1. Mg4PCl5 in P-62m: PBE lattice parameter along the a axis 7.498 angstrom, cell parameter along the c axis 5.153 angstrom, density 2.022 g/cc, avg. NN distance r_NN 2.507 angstrom
2. rhombohedral dibismuth triselenide: PBE+D3(BJ) lattice parameter along the a axis 4.145 angstrom, cell parameter along the c axis 28.42 angstrom, density 7.714 g/cc, avg. NN distance r_NN 2.906 angstrom; vs experimental value: a = 4.138, c = 28.64 Å, density = 7.5 g/cm³ (hexagonal, 298 K)
3. NaLiNi2O4 in C2/m, -1% biaxial strain in the (001) plane: PBE lattice parameter along the a axis 9.963 angstrom, unit cell dimension b 2.806 angstrom, cell parameter along the c axis 5.428 angstrom, density 4.662 g/cc, avg. NN distance r_NN 1.973 angstrom, minimum distance from Li to its nearest neighbors 2.156 angstrom
4. S3 Se1 Sn1 V1 in #156: PBE+D3(BJ) lattice parameter along the a axis 3.503 angstrom, cell parameter along the c axis 11.67 angstrom, density 4.618 g/cc, avg. NN distance r_NN 2.489 angstrom
5. Bi2 Fe1 O6 Ru1 in #146, +1.2% uniaxial strain along [0001]: PBEsol lattice parameter along the a axis 5.603 angstrom, cell parameter along the c axis 13.45 angstrom, density 9.142 g/cc, avg. NN distance r_NN 2.068 angstrom, minimum distance from Ru to its nearest neighbors 2.020 angstrom, longest Ru–neighbour distance in the first coordination sphere 2.026 angstrom
6. CuAu-ordered GaAs0.5P0.5, -4.5% biaxial strain in the (001) plane: PBEsol lattice parameter along the a axis 3.746 angstrom, cell parameter along the c axis 5.763 angstrom, density 5.037 g/cc, avg. NN distance r_NN 2.348 angstrom, minimum distance from As to its nearest neighbors 2.395 angstrom, longest As–neighbour distance in the first coordination sphere 2.395 angstrom
7. Ba2 O6 Ru1 Ti1 in #123, -1.5% biaxial strain in the (001) plane: PBEsol lattice parameter along the a axis 3.903 angstrom, cell parameter along the c axis 8.076 angstrom, density 7.012 g/cc, avg. NN distance r_NN 2.122 angstrom, minimum distance from Ti to its nearest neighbors 1.952 angstrom, longest Ti–neighbour distance in the first coordination sphere 1.993 angstrom
8. ordered Hf0.75Ti0.25N in #221: PBE lattice parameter along the a axis 4.492 angstrom, density 11.71 g/cc, avg. NN distance r_NN 2.246 angstrom
9. C3 Nb3 Ta1 in #160, +1.5% biaxial strain in the (0001) plane: PBE lattice parameter along the a axis 3.187 angstrom, cell parameter along the c axis 30.46 angstrom, density 9.220 g/cc, avg. NN distance r_NN 2.212 angstrom, minimum distance from Ta to its nearest neighbors 2.157 angstrom, longest Ta–neighbour distance in the first coordination sphere 2.157 angstrom
10. B1 Co1 Fe1 in #46, -0.8% biaxial strain in the (001) plane: PBEsol lattice parameter along the a axis 4.114 angstrom, unit cell dimension b 4.936 angstrom, cell parameter along the c axis 5.003 angstrom, density 8.211 g/cc, avg. NN distance r_NN 2.098 angstrom, minimum distance from B to its nearest neighbors 2.057 angstrom
11. theta-Ni2Si in P63/mmc: r2SCAN lattice parameter along the a axis 3.872 angstrom, cell parameter along the c axis 4.923 angstrom, density 7.559 g/cc, avg. NN distance r_NN 2.311 angstrom; vs experimental value: a = 3.836, c = 4.948 Å (diffraction), density = 7.91 g/cm³ (θ, hexagonal, high-temperature)
12. Hf3 N4 O6 Ti3 in #8, +2.4% biaxial strain in the (001) plane: r2SCAN lattice parameter along the a axis 10.33 angstrom, unit cell dimension b 4.012 angstrom, cell parameter along the c axis 10.09 angstrom, density 6.600 g/cc, avg. NN distance r_NN 2.004 angstrom, minimum distance from Hf to its nearest neighbors 2.062 angstrom
13. wurtzite gallium(III) antimonide: PBEsol lattice parameter along the a axis 4.309 angstrom, cell parameter along the c axis 7.097 angstrom, density 5.573 g/cc, avg. NN distance r_NN 2.643 angstrom, minimum Ga–neighbor distance d_min 2.643 angstrom; vs experimental value: GaSb (F-43m): density = 5.62 g/cm³ (298 K)
14. ordered Ge0.5Si0.5O2 in #14, -2.4% biaxial strain in the (010) plane: PBE lattice parameter along the a axis 5.047 angstrom, unit cell dimension b 4.478 angstrom, cell parameter along the c axis 5.046 angstrom, density 5.265 g/cc, avg. NN distance r_NN 1.774 angstrom, minimum distance from Si to its nearest neighbors 1.746 angstrom
15. O4 Pt1 Rh1 in #65, -1.5% uniaxial strain along [010]: PBEsol lattice parameter along the a axis 6.338 angstrom, unit cell dimension b 6.281 angstrom, cell parameter along the c axis 3.145 angstrom, density 9.601 g/cc, avg. NN distance r_NN 1.950 angstrom, minimum distance from Rh to its nearest neighbors 1.933 angstrom
16. Hg2SeS in P-4m2: LDA lattice parameter along the a axis 4.213 angstrom, cell parameter along the c axis 5.964 angstrom, density 8.034 g/cc, avg. NN distance r_NN 2.560 angstrom, minimum distance from Hg to its nearest neighbors 2.538 angstrom, longest Hg–neighbour distance in the first coordination sphere 2.625 angstrom
17. Al3 As3 Ga1 P1 in #160, +1% biaxial strain in the (0001) plane: PBE lattice parameter along the a axis 4.056 angstrom, cell parameter along the c axis 39.15 angstrom, density 3.631 g/cc, avg. NN distance r_NN 2.455 angstrom, minimum distance from Al to its nearest neighbors 2.390 angstrom, longest Al–neighbour distance in the first coordination sphere 2.484 angstrom
18. dhcp aluminium, at 3 GPa: r2SCAN lattice parameter along the a axis 2.797 angstrom, cell parameter along the c axis 9.111 angstrom, density 2.902 g/cc, avg. NN distance r_NN 2.792 angstrom, minimum distance from Al to its nearest neighbors 2.792 angstrom, longest Al–neighbour distance in the first coordination sphere 2.797 angstrom; vs experimental value: Al (phase not stated) at ambient pressure: density = 2.7 g/cm³ (293 K, cubic)
19. B4 Ge1 Zn1 in #47, at 9 GPa: PBEsol lattice parameter along the a axis 3.010 angstrom, unit cell dimension b 3.421 angstrom, cell parameter along the c axis 5.216 angstrom, density 5.604 g/cc, avg. NN distance r_NN 1.963 angstrom, minimum distance from Zn to its nearest neighbors 2.431 angstrom
20. Bi1 Cl2 Cu1 S1 in #63, -3% uniaxial strain along [010]: PBE lattice parameter along the a axis 4.127 angstrom, unit cell dimension b 12.74 angstrom, cell parameter along the c axis 8.495 angstrom, density 5.584 g/cc, avg. NN distance r_NN 2.561 angstrom, minimum distance from Bi to its nearest neighbors 2.728 angstrom; vs experimental value: Bi1 Cl2 Cu1 S1 (Cmcm): a = 3.969, b = 12.786, c = 8.597 Å (diffraction, on the paper's own axes)
21. Cu2GeTe3 in Imm2, -1% biaxial strain in the (100) plane: PBEsol lattice parameter along the a axis 4.314 angstrom, unit cell dimension b 12.44 angstrom, cell parameter along the c axis 5.807 angstrom, density 6.210 g/cc, avg. NN distance r_NN 2.539 angstrom, minimum distance from Ge to its nearest neighbors 2.608 angstrom; vs experimental value: Cu2GeTe3 (Imm2): a = 4.212 Å (X-ray powder diffraction, on the paper's own axes); unstrained Cu2GeTe3 (phase not stated): density = 5.92 g/cm³
22. Ge1 Mo1 Si3 W1 in #38, -1.5% uniaxial strain along [001]: PBE lattice parameter along the a axis 4.615 angstrom, unit cell dimension b 4.612 angstrom, cell parameter along the c axis 7.849 angstrom, density 8.680 g/cc, avg. NN distance r_NN 2.595 angstrom, minimum distance from W to its nearest neighbors 2.609 angstrom
23. ordered Hf0.5Zr0.5N in #129, -1.2% biaxial strain in the (110) plane: PBEsol lattice parameter along the a axis 3.184 angstrom, cell parameter along the c axis 17.91 angstrom, density 10.89 g/cc, avg. NN distance r_NN 2.219 angstrom, minimum distance from Zr to its nearest neighbors 2.232 angstrom, longest Zr–neighbour distance in the first coordination sphere 2.276 angstrom
24. Hf1 Si8 Ta1 Ti1 V1 in #8, -1% uniaxial strain along [010]: PBEsol lattice parameter along the a axis 15.38 angstrom, unit cell dimension b 3.510 angstrom, cell parameter along the c axis 7.177 angstrom, density 6.613 g/cc, avg. NN distance r_NN 2.484 angstrom, minimum distance from Si to its nearest neighbors 2.345 angstrom